At the r2SCAN level, Ga incorporated on the Si sublattice (GaSi) in monoclinic Mg$_{2}$GeSiN$_{4}$ in Pc (1 in every 4 substituted) shows a net spin moment of the cell of 0.999 μB and a largest spin moment on one atom of 0.159 μB. According to PET-OMAD-S (machine-learned potential), Tl substituting for In in InAl3C3 in P-6m2 (1 in 4) has a substitution energy of 0.4 eV. Experimentally, bulk PbFCl (P4/nmm) has an optical gap of 4.59 eV (single crystal, transmission edge). According to HSE06@PBE, the (100) surface plane of matlockite (PbFCl) (8.1 Å thin film) has a calculated band gap of 4.9 eV. Experiment gives undoped LaCuOSe (tetragonal, P4/nmm) a band gap of 2.82 eV (direct). At the PBEsol level, a neutral La-site vacancy (VLa) in tetragonal lanthanum copper oxyselenide in P4/nmm (calculated in a cell of 32 atoms) shows a calculated widest gap near the Fermi level of 1.863 eV and a calculated gap between filled and empty levels of 0.000 eV.